Simulation summary

| Crystal | Space group | Case | lab value | Theory | Remark | Ionization energy [eV] |
|---|---|---|---|---|---|---|
| InSbSeTe2 | R3m | sheet, 1 layer | - | LDA+SOC | doubtful | 4.7 |
| (11-20) trigonal InGaNAs surface | No. 156 | 5.7 Å thick | - | PBE+D3(BJ) | - | 5.2 |
| monoclinic Mo3S4Se2 | No. 8 | 2D sheet, number of layers: 1 | - | LDA | doubtful | 6.1 |
| (001) rutile SnO2 surface | No. 136 | 4.9 Å thick | SnO2 (rutile, P42/mnm): ionisation energy 8.5 eV | HSE06@PBE | - | 7.6 |